DFT results

Task: estimate the HSEsol result for Ga₂Ni₃Mn [P-3m1] (+0.75% biaxial strain in the (0001) plane).
Answer: electronic DOS in a window of about ±0.2 eV centered on the Fermi energy 0.362 states/eV per atom, spin polarization near the Fermi level -36.86 % and largest atomic spin magnetic moment 4.127 μB

Task: estimate the r2SCAN result for ordered Sn₀.₂₅Si₀.₇₅ [P-4m2].
Answer: lowest zone-centre optic mode frequency (negative when imaginary) 107.9 1/cm, isotropic average of the lattice thermal conductivity tensor at 300 K 61.00 W/m·K, in-plane (⊥ c) lattice thermal conductivity at 300 K 67.31 W/m·K, c-axis lattice thermal conductivity at 300 K 48.39 W/m·K and isotopically pure lattice thermal conductivity κ_pure at 300 K, averaged over x, y and z 68.32 W/m·K

Q: What does LDA give for RuV₂Ti₂ [R-3m] (remark: doubtful: it includes the strain energy of another functional's geometry)?
A: The heat of formation is -0.19 eV/atom.

Q: What does r2SCAN give for Pt₂Si [I4/mmm] (+3.6% shear strain between [110] and [001])?
A: The average nearest-neighbor distance is 2.446 Å, the shortest Pt nearest-neighbour distance is 2.446 Å and the maximum first-shell bond length around platinum is 2.983 Å.

Q: What does r2SCAN give for wurtzite CdO?
A: The atomic volume is 16.2 Å3/atom.
In the lab, CdO (Fm-3m) shows a volume of 12.94 Å³/atom (diffraction).

Q: What does r2SCAN give for CuGeF₆ [P-1] (-1.5% biaxial strain in the (001) plane, other dimensions held)?
A: The lowest zone-centre optic mode frequency (negative when imaginary) is 130.1 1/cm.

Task: estimate the rMS-RPBEl result for Ag₃Cu [Pm-3m].
Answer: electronic DOS in a window of about ±0.2 eV centered on the Fermi energy 0.267 states/eV per atom

Q: What does LDA give for InGaSe2I2 [Cm] (+1.5% biaxial strain in the (010) plane)?
A: The calculated minimum vertical band gap is 0.968 eV.

Task: estimate the PBEsol result for AgPtSr₆ [Amm2] (remark: without LO-TO splitting).
Answer: highest-frequency Γ mode without LO–TO splitting 126 1/cm

Task: estimate the HSE06 result for CuLaBaS₂Te [Cmcm].
Answer: crystal density 4.924 g/cc, average nearest-neighbor distance 2.639 Å, unit cell dimension a 4.235 Å, b-axis length 14.52 Å, lattice parameter c 11.66 Å and avg. distance from Te to its 2 NNs 2.671 Å

Q: What does r2SCAN give for SnPb₂SrO [P4/mmm]?
A: The crystal density is 8.223 g/cc, the average nearest-neighbor distance is 2.716 Å, the unit cell dimension a is 5.110 Å, the lattice parameter c is 4.924 Å, the avg. distance from Sr to its 2 NNs is 2.462 Å and the avg. distance from Pb to its 2 NNs is 2.555 Å.

Task: estimate the LDA result for ordered Sn₀.₄Si₀.₆ [Imm2] (on the lattice of Ge2Si3).
Answer: electronic DOS in a window of about ±0.2 eV centered on the Fermi energy 0.095 states/eV per atom